Calculated properties

Ir5Ni in P4/mmm
functional: HSE06
volume: 13.4 Å³/atom

MgScMn2Al in I-4m2
functional: PET-OMat-S (machine-learned potential)
volume: 17.1 Å³/atom

Al$_{6}$As$_{5}$Sb in P3m1, (0001)-plane biaxial strain: -1.5%
functional: PBEsol
volume: 23.4 Å³/atom

zinc-blende magnesium selenide, (110)-plane biaxial strain: +2%
functional: LDA
volume: 25.8 Å³/atom

PbTiO3 in P21/m, -1.5% biaxial strain in the (100) plane
functional: PBEsol
volume: 14.9 Å³/atom
experimental value: unstrained PbTiO3 (P4mm): volume 12.62 Å³/atom (298 K, diffraction)

AgScY in I4mm
functional: SevenNet-l3i5 (machine-learned potential)
volume: 24.6 Å³/atom

GeRu$_{5}$ in P2/m, +1% uniaxial deformation along [010]
functional: SOGGA
volume: 13.5 Å³/atom

PbZrO$_{3}$ (lead zirconate) in R-3
functional: r2SCAN+rVV10
volume: 16.4 Å³/atom
experimental value: PbZrO3 (Pbam): volume 14.27 Å³/atom (100 K, diffraction)

Al$_{3}$CuTi$_{2}$ in P3m1
functional: r2SCAN
volume: 15.7 Å³/atom

BaGeF4 in P4/mmm
functional: r2SCAN
volume: 16.6 Å³/atom

CaP$_{2}$Ru$_{2}$ in I4/mmm
functional: HSE06
volume: 15.9 Å³/atom

BaCaCs$_{2}$Se$_{4}$Zn in Cm, (010)-plane biaxial strain: +2%
functional: PBEsol
volume: 36.0 Å³/atom

Ca$_{2}$MoO$_{5}$ in C2, 3 GPa
functional: r2SCAN
volume: 14.5 Å³/atom

Mg2Si in Fm-3m, -1.5% biaxial strain in the (110) plane
functional: PBEsol+D3(BJ)
volume: 19.8 Å³/atom
experimental value: unstrained Mg2Si (Fm-3m): volume 21.34 Å³/atom (diffraction)

ordered BaS$_{0.25}$Se$_{0.75}$ in P4/mmm
functional: BLYP
volume: 38.2 Å³/atom

CdZn4SeTe4 in R3m, +2.4% biaxial strain in the (10-10) plane
functional: HSE06
volume: 29.9 Å³/atom

NbRu$_{6}$Si$_{4}$W in I4/mmm
functional: HSE06
volume: 13.1 Å³/atom

Ni$_{2}$VZn in P4/mmm
functional: r2SCAN-L
volume: 11.8 Å³/atom

ordered Nb$_{0.5}$Ta$_{0.5}$Mo$_{2}$ in Cmm2
functional: PET-OMAD-S (machine-learned potential)
volume: 16.0 Å³/atom

BiYF6 in Fm-3m
functional: PBEsol
volume: 21.7 Å³/atom

ScWN3 in P21/m
functional: r2SCAN
volume: 13.6 Å³/atom

In4N3Sb in R3m
functional: PBEsol
volume: 19.1 Å³/atom

Cl$_{4}$Rb$_{2}$Yb in I4/mmm
functional: PET-OMat-S (machine-learned potential)
volume: 33.1 Å³/atom

Mg$_{2}$N$_{2}$Sr in P-3m1
functional: r2SCAN
volume: 14.3 Å³/atom

PdPtSeTe$_{3}$ in Cm
functional: HSE06+D3(BJ)
volume: 21.9 Å³/atom

Be$_{2}$OTe in P-4m2
functional: r2SCAN
volume: 13.6 Å³/atom

Sc2CF2 in R-3m, +0.75% biaxial strain in the (0001) plane
functional: r2SCAN+D3(BJ)
volume: 13.1 Å³/atom

CuHfNi in I4mm
functional: HSE06
volume: 14.6 Å³/atom

AlBS$_{4}$Zn in I-4
functional: HSE06
volume: 18.8 Å³/atom

AsBrSe in P2$_{1}$/m
functional: LDA
volume: 25.0 Å³/atom

FPdSe$_{2}$ in C222$_{1}$, +1% uniaxial deformation along [100]
functional: PBEsol
volume: 18.5 Å³/atom

Co$_{3}$MnNi in Cm
functional: MACE-MPA-0 (machine-learned potential)
volume: 11.3 Å³/atom